Calculated properties

- trigonal AlB3N3Sb [P3m1, No. 156]: r²SCAN+rVV10 (remark: doubtful: it includes the strain energy of another functional's geometry) heat of formation -0.6 eV atom⁻¹
- In [Im-3m]: DFT (PBEsol) volume per atom 26 Å3/atom; vs lab value: In (I4/mmm): volume 25.49 Å³/atom (diffraction)
- Zr2SSe3 [P3m1]: GFN1-xTB (tight binding) (remark: doubtful: it relaxed to a cell whose proportions differ from the given one's by over 8%; without LO-TO splitting) highest-frequency Γ mode without LO–TO splitting 251 cm-1
- orthorhombic MnFe3Co2Ni2 intermetallic [Fmmm, No. 69]: DFT (PBE) lattice constant a 6.166 Å, b lattice parameter 7.773 Å, lattice parameter c 7.829 Å, calculated density 8.103 g/cm^3, average nearest-neighbor distance 2.480 Å, minimum distance from Ni to its nearest neighbors 2.480 Å
- tetragonal magnesium copper selenide MgCu2Se2 [P-4m2, No. 115], -0.5% uniaxial deformation along [100]: PBE+D3(BJ) theoretical bandgap 0.0 eV
- BiScSe2Te, 2D form: DFT (PBE) (remark: doubtful) conduction band minimum below the vacuum level 4.3 eV
- MgSiO3 ilmenite: SevenNet-0 (machine-learned potential) relative total energy (Pbcn phase taken as zero) 117.1 meV per atom
- orthorhombic zirconium platinum silicide ZrPtSi2 [Pmc21, No. 26]: DFT (PBE) mean density of states in a window of roughly ±0.2 eV centred on EF 0.514 states/eV per atom
- cubic Li2NiIn intermetallic [F-43m, No. 216], (111)-plane biaxial strain: +1.2%: DFT (LDA) volume per atom 14 Å3/atom
- monoclinic manganese zinc sulfide MnZnS2 [Cm, No. 8], (001)-plane biaxial strain: -0.5%: RPBE net spin moment 0.0 μ_B/atom
- orthorhombic ordered Ge0.2Si0.8C [Imm2, No. 44]: PET-MAD-S 1.6 (machine-learned potential) heat of formation -0.2 eV atom⁻¹
- tetragonal ZrPbO2Se [P4/mmm, No. 123]: DFT (PBEsol) elastic constant C13 26.99 GPa, elastic constant C33 156.6 GPa, elastic constant C44 20.57 GPa, Voigt-Reuss-Hill Poisson ratio ν_VRH 0.293
- GeSi3 [P3m1], +1% biaxial strain in the (10-10) plane: SevenNet-0 (machine-learned potential) volume per atom 22 Å3/atom
- β-MoSi2 [P6222, No. 180]: DFT (PBEsol) lattice constant a 4.575 Å, lattice parameter c 6.566 Å, calculated density 6.368 g/cm^3, average nearest-neighbor distance 2.551 Å, shortest Mo–X distance (X any atom) 2.561 Å; vs lab value: a = 4.64 Å, density 6.29 g/cm³ (C40, hexagonal, X-ray)
- rutile SnO2, (001)-plane biaxial strain: +1%: GW (G0W0 from PBE) theoretical minimum direct band gap 1.707 eV; vs lab value: SnO2 (P42/mnm): band gap 3.7 eV (n-type)
- trigonal WNbSSe3 [P3m1, No. 156]: PET-MAD-S 1.6 (machine-learned potential) (remark: doubtful: it includes the strain energy of another functional's geometry) heat of formation -0.8 eV atom⁻¹
- cubic Na3AsSe3 [P213, No. 198], (001)-plane biaxial strain: +2.4%: mBJ theoretical minimum direct band gap 2.754 eV
- tetragonal cesium neodymium oxide CsNdO2 [I41/amd, No. 141]: MACE-MPA-0 (machine-learned potential) lowest q = 0 optical phonon frequency ν_opt (minus sign if imaginary) -267.1 cm-1
- cubic Pb2MgTeO6: DFT (PBEsol) (remark: without LO-TO splitting) highest-frequency Γ mode without LO–TO splitting 754 cm-1; vs lab value: highest zone-centre phonon 761 cm⁻¹ (powder, Raman)
- tetragonal LiNaI6O16 [P-4, No. 81], (100)-plane biaxial strain: -1.6%: DFT (PBE) (remark: doubtful: the cells may differ in a second way, such as a distortion that only some of them made, so their differences needn't come from the stated change) calculated density 4.444 g/cm^3, average nearest-neighbor distance 1.889 Å, minimum distance from Li to its nearest neighbors 2.180 Å, longest Li–neighbour distance in the first coordination sphere 2.215 Å, strain perpendicular to the (100) plane 2.398 %
- trigonal ordered Ga0.5Al0.5N [P3m1, No. 156]: DFT (r2SCAN) heat of formation -1.1 eV atom⁻¹
- monoclinic lead mercury telluride Pb3Hg2Te5 [C2/m, No. 12], (100)-plane biaxial strain: -1.2%: DFT (r2SCAN) mean density of states in a window of roughly ±0.2 eV centred on EF 0.238 states/eV per atom
- LaZn3Si2 [P6/mmm], started as P63/mcm: MACE-MPA-0 (machine-learned potential) volume per atom 18 Å3/atom
- monoclinic Ti2NiCu intermetallic [P21/m, No. 11]: MACE-MPA-0 (machine-learned potential) volume per atom 14 Å3/atom
- monoclinic indium gallium aluminum phosphide InGa2Al3P6 [Cm, No. 8], +1.6% uniaxial deformation along [001]: DFT (PBEsol) lattice constant a 12.94 Å, b lattice parameter 3.885 Å, lattice parameter c 11.23 Å, calculated density 3.401 g/cm^3, average nearest-neighbor distance 2.375 Å, minimum distance from P to its nearest neighbors 2.345 Å
- monoclinic Nb6CN5 [C2/m, No. 12]: DFT (PBEsol) (remark: doubtful: the cells may differ in a second way, such as a distortion that only some of them made, so their differences needn't come from the stated change) mean density of states in a window of roughly ±0.4 eV centred on EF 0.383 states/eV per atom
- rhombohedral In2CN [R-3m, No. 166], lattice parameters set to Sc2CN values: DFT (PBE) mean density of states in a window of roughly ±0.2 eV centred on EF 0.398 states/eV per atom, average band velocity magnitude at EF 5.326 10⁵ m/s, GH 101.1 GPa, modulus of elasticity (Hill average) 264.6 GPa, elastic constant C11 362.9 GPa, elastic constant C12 167.7 GPa
- monoclinic Sn2SeH2 [C2/m, No. 12]: rev-vdW-DF2 lowest q = 0 optical phonon frequency ν_opt (minus sign if imaginary) 30.44 cm-1
- monoclinic NbIn2SbO8 [Cm, No. 8]: DFT (PBEsol) lowest q = 0 optical phonon frequency ν_opt (minus sign if imaginary) 52.71 cm-1, average electronic part of the relative permittivity 4.443, isotropically averaged refractive index n(λ → ∞) 2.108
- orthorhombic MnRuPtNi5 intermetallic [Immm, No. 71]: AM05 (remark: doubtful: it includes the strain energy of another functional's geometry) heat of formation 0.0 eV atom⁻¹
- GaAlAsSb [P3m1]: DFT (PBE) (remark: doubtful) GH 22.89 GPa, modulus of elasticity (Hill average) 60.15 GPa, elastic constant C11 82.90 GPa, elastic constant C12 52.35 GPa, elastic constant C13 25.72 GPa, elastic constant C33 111.0 GPa
- BiSeCl [Pnma]: HSE06@PBE theoretical minimum direct band gap 2.416 eV